DFT results

Q: What does r2SCAN+rVV10 give for ZrNb2O6 [P42/mnm, no. 136] (no spin)?
A: The atomic volume is 12 Å³/atom.

Task: estimate the r2SCAN meta-GGA result for scandium monotelluride [P63/mmc, no. 194].
Answer: atomic volume 25 Å³/atom
In experiments on it, the volume is 24.71 Å³/atom (293 K, diffraction).

Task: estimate the HSE06+D3 result for stannite-type Cu2CdSiTe4.
Answer: atomic volume 27 Å³/atom

Task: estimate the r2SCAN meta-GGA result for 4H-silicon carbide.
Answer: atomic volume 10 Å³/atom
Measurements on SiC (24-layer polytype, R3m) find a volume of 10.37 Å³/atom (diffraction).

Task: estimate the r2SCANh result for SrZn2O3 [Immm, no. 71].
Answer: atomic volume 12 Å³/atom

Q: What does r2SCAN meta-GGA give for LiGe3SbTe5 [Cm, no. 8]?
A: The atomic volume is 28 Å³/atom.

Q: What does r2SCAN meta-GGA give for Mg2CoTa2O8 [C2/c, no. 15]?
A: The atomic volume is 11 Å³/atom.

Q: What does HSE06+D3 give for Bi4Te [P-3m1, no. 164]?
A: The atomic volume is 33 Å³/atom.

Q: What does r2SCAN meta-GGA give for Sc2SiSe [Cmcm]?
A: The atomic volume is 19 Å³/atom.

Q: What does r2SCAN+rVV10 give for SrBi2Te4 [R-3m]?
A: The atomic volume is 36 Å³/atom.

Q: What does r2SCAN meta-GGA give for SrPd2Ge2 [I4/mmm]?
A: The atomic volume is 20 Å³/atom.

Task: estimate the r2SCAN meta-GGA result for orthorhombic Sr2Ge [Pnma].
Answer: atomic volume 34 Å³/atom
Experimentally, it has a volume of 33.67 Å³/atom (diffraction).